{"formula": "ordered Ge0.4375Si0.5625", "sg": "R3m", "xc": "DFT-HSE06", "theoretical smallest valence-to-conduction band gap at the same k-point [eV]": 1.435}
{"formula": "N2NbZr", "sg": "P4/mmm", "xc": "TM", "remark": "doubtful: the cell and its end members may not have kept one structure", "ΔE_mix vs. Fm-3m ZrN and Fm-3m NbN [meV atom⁻¹]": 19.52}
{"formula": "LiO", "sg": "P42/mnm", "case": "(001) biaxial strain, ε∥ = -3%, ε⊥ = 0", "xc": "RS-DDH", "theoretical bandgap energy [eV]": 7.67, "experiment": "unstrained LiO (P63/mmc): optical gap 3.0 eV (powder, 295 K, UV/Vis diffuse reflectance)"}
{"formula": "BeHg3SeTe3", "sg": "Pmm2", "xc": "SOGGA", "incompressibility [GPa]": 49}
{"formula": "Cd3LiO4Tl", "sg": "Cm", "xc": "DFT-HSE06", "V/N [Å^3/atom]": 15.3}
{"formula": "KScSeTe", "sg": "P1", "xc": "r2SCAN+D3(BJ)-ATM", "one-third of the trace of the high-frequency dielectric tensor": 6.414, "zero-frequency electronic refractive index (directional average)": 2.533}
{"formula": "KCuCl2", "sg": "I-42d", "xc": "r2SCAN+D4", "static εr": 8.4}
{"formula": "ordered Hf0.5Ti0.5GeO4", "sg": "Cmm2", "xc": "HLE17", "theoretical smallest valence-to-conduction band gap at the same k-point [eV]": 2.029}
{"formula": "GdOCl", "sg": "P4/nmm", "xc": "DFT-PBEsol", "heat of formation [eV/atom]": -2.49, "experiment": "formation enthalpy -983.7 kJ/mol (tetragonal, 298 K)"}
{"formula": "AuNiPb2", "sg": "P-3m1", "case": "(10-10) biaxial strain, ε∥ = -3.6%, ε⊥ = 0", "xc": "DFT-HSE06", "remark": "without LO-TO splitting", "maximum zone-center phonon frequency (no LO-TO splitting) [cm⁻¹]": 251}
{"formula": "CaBi2S4", "sg": "R-3m", "xc": "r2SCAN+rVV10", "remark": "without LO-TO splitting", "maximum zone-center phonon frequency (no LO-TO splitting) [cm⁻¹]": 284}
{"formula": "GeTaV", "sg": "P4/nmm", "xc": "r2SCAN+SOC", "N(E) within ~0.2 eV of EF [states/eV per atom]": 0.549}
{"formula": "AgBaCdPd", "sg": "R3m", "xc": "DFT-HSE06", "theoretical bandgap energy [eV]": 0.00}
{"formula": "CNbTi", "sg": "Cm", "xc": "DFT-PBEsol", "V/N [Å^3/atom]": 13.2}
{"formula": "Ge5SiW3", "sg": "C2", "xc": "DFT-r2SCAN", "theoretical bandgap energy [eV]": 0.00}
{"formula": "S2Zr", "sg": "I4/m", "xc": "DFT-HSE06", "theoretical smallest valence-to-conduction band gap at the same k-point [eV]": 2.054}
{"formula": "GeNaP", "sg": "R3m", "xc": "N12", "static εr": 13.9}
{"formula": "LuP3YZr", "sg": "Cmcm", "xc": "DFT-PBEsol", "remark": "doubtful: it relaxed to a cell whose proportions differ from the given one's by over 8%", "incompressibility [GPa]": 111}
{"formula": "MnNb2O6", "sg": "C2/m", "xc": "DFT-r2SCAN", "direction-averaged hole mass mh (harmonic mean) [m_e]": 1.233, "largest local magnetic moment (spin contribution) [μ_B]": 4.312}
{"formula": "LiAg3O2", "sg": "Pn-3m", "xc": "DFT-PBEsol", "remark": "doubtful: the cell and its end members may not have kept one structure", "ΔE_mix vs. Fm-3m Li2O and Fm-3m Ag2O [meV atom⁻¹]": 109.9}
{"formula": "Ba2Mg2P4Sr", "sg": "C2/m", "xc": "DFT-PBEsol", "V/N [Å^3/atom]": 25.6}
{"formula": "ordered Cd0.2Zn0.8S0.6Te0.4", "sg": "R3m", "case": "biaxially strained by +1.5% in the (11-20) plane", "xc": "DFT-PBEsol", "lowest optical phonon frequency at Γ (imaginary shown as negative) [cm⁻¹]": 28.39}
{"formula": "BaS4W", "sg": "I41/a", "xc": "DFT-r2SCAN", "a [angstrom]": 6.519, "lattice parameter c [angstrom]": 16.30, "crystal density [g/cm³]": 4.310, "average nearest-neighbor distance [angstrom]": 2.369, "mean separation ⟨d⟩ between barium and its 8 closest neighbors [angstrom]": 3.291}
{"formula": "CaInN", "sg": "P4/nmm", "xc": "optB86b-vdW", "V/N [Å^3/atom]": 18.1}